Simulation summary

Calculations on InGaAlSb3 (P3m1) with PET-MAD-S 1.6 (machine-learned potential) yield an energy of formation of -0.23 eV per atom.

With PBEsol, we obtain for a two-dimensional (2D) nanosheet of Sn2TiS6 an electron affinity of 5.92 eV.

Calculations on PtKCsCl3Br3 (R3m, No. 160) (in the CsRbPtCl3Br3 lattice) with PBEsol yield a computed smallest direct gap of 1.541 eV.

Calculations on InAg2Mg (Fm-3m, No. 225) with PET-OMat-S (machine-learned potential) yield a lowest optical phonon at the zone centre (negative if imaginary) of 78.72 cm⁻¹.

With CHGNet 0.3.0+D3(BJ) (machine-learned potential), we obtain for cinnabar-type HgTe (remark: doubtful: it relaxed to a cell whose proportions differ from the given one's by over 8%) a volume of 30.9 Å³ per atom. When HgTe (F-43m) is measured, the volume is 33.70 Å³/atom (diffraction).

With PET-OMat-S (machine-learned potential), we obtain for MoWV2 (Fm-3m, No. 225) a shear modulus (Hill average) of 51.22 GPa, a Young's modulus (Hill average) of 142.9 GPa, an elastic constant C11 of 344.9 GPa, an elastic constant C12 of 169.2 GPa, an elastic constant C44 of 35.13 GPa and a Poisson's ratio (Hill average) of 0.395.

Calculations on Al3Ga3Ni2Pt2 (Pm, No. 6) (+3% equibiaxial strain in (001)) with LDA yield a density of states within about 0.2 eV of the Fermi level of 0.239 states/eV per atom.

Calculations on AlTiBi2O6 (P4/mmm, No. 123) (under 6 GPa) with PET-OMAD-S (machine-learned potential) yield a volume of 11.0 Å³ per atom.